First-principles data

r²SCAN+rVV10 predicts that hexagonal ThNi2H2 (P6/mmm) has a V/N of 11 Å³/atom. Measurements on it find a volume of 10.25 Å³/atom (diffraction).

r2SCAN predicts that Cs2ZnO2 (Ibam) has a V/N of 23 Å³/atom.

r2SCAN gives hexagonal GeNbS2 (P-6m2) a V/N of 19 Å³/atom.

r2SCAN gives orthorhombic SrY4Si4 (Pmmn) a V/N of 25 Å³/atom.

optB86b-vdW gives tetragonal SnF4 (I4/mmm) a V/N of 13 Å³/atom. In experiments on it, the volume is 13.01 Å³/atom (diffraction).

rev-vdW-DF2 predicts that rhombohedral Tm2SiI2 (R-3m) has a V/N of 31 Å³/atom.

r²SCAN+rVV10 gives rhombohedral Zr2Ru3Sb2 (R3m) a V/N of 18 Å³/atom.

r2SCAN predicts that tetragonal Mg4Cu3As4 (P-42m) has a V/N of 17 Å³/atom.

r2SCAN gives tetragonal NaHf4P5 (I4/m) a V/N of 18 Å³/atom.

r2SCAN predicts that chalcopyrite BeSiN2 has a V/N of 8 Å³/atom. Measurements on BeSiN2 (Pna21) find a volume of 8.36 Å³/atom (diffraction).

r2SCAN predicts that tetragonal TbCo2As2 (I4/mmm) has a V/N of 16 Å³/atom.

vdW-DF-cx predicts that tetragonal TlBiOF2 (P4/nmm) has a V/N of 18 Å³/atom.